Calculated properties

revTPSS run on GaAs finished: cell volume per atom = 22.7 Å³/atom [experimental value: volume 22.59 Å³/atom (diffraction)]
DFT-PBEsol run on tetragonal FeAu7 (No. 139), +2% uniaxial strain parallel to [110] finished: cell volume per atom = 16.6 Å³/atom
rigid-ion Morse (force field) run on tetragonal LiAlSn2O6 (No. 123) finished: cell volume per atom = 12.3 Å³/atom
rev-vdW-DF2 run on tetragonal PbSn2O3 (No. 129), +1.5% uniaxial strain parallel to [001] finished: cell volume per atom = 19.1 Å³/atom